Computed values

formula, symmetry, system, functional, result, experiment
ordered Zn0.5Cd0.5O, P4/mmm, -, SCAN, V/N 11.6 A^3/atom, -
Bi4Sb2Te9, C2/m, -4.5% uniaxial strain along [010], PBE+D3(BJ), strain energy E_s 11.21 meV per atom; axial stress under uniaxial loading (tensile positive) -2.474 GPa, -
ZrLi2TeO6, R3, -, PBEsol, V/N 10.8 A^3/atom, volume 10.70 Å³/atom (diffraction)
Al2Nb8C3N3, P-3m1, -, PBE, V/N 12.8 A^3/atom, -
MoNbSe4, P-6m2, under biaxial strain of -2.4% in the (0001) plane, rev-vdW-DF2, strain component in the direction normal to (0001) 1.028 %, -
ordered Zn0.5Cd0.5In2Se4, C2, [001] axis strained uniaxially by +1%, LDA, directionally averaged hole effective mass (harmonic mean) 0.253 mₑ, -
TaWAs2Cl2, P-6m2, -, PBE+D3(BJ), mean density of states in a window of roughly ±0.2 eV centred on E_F 0.543 states/eV per atom, -
MnNi, P4/mmm, [001] axis strained uniaxially by -0.75%, PBE, calculated band gap 0.00 eV, "unstrained MnNi (L1_0, P4/mmm): band gap 0 eV (a metal, no gap)"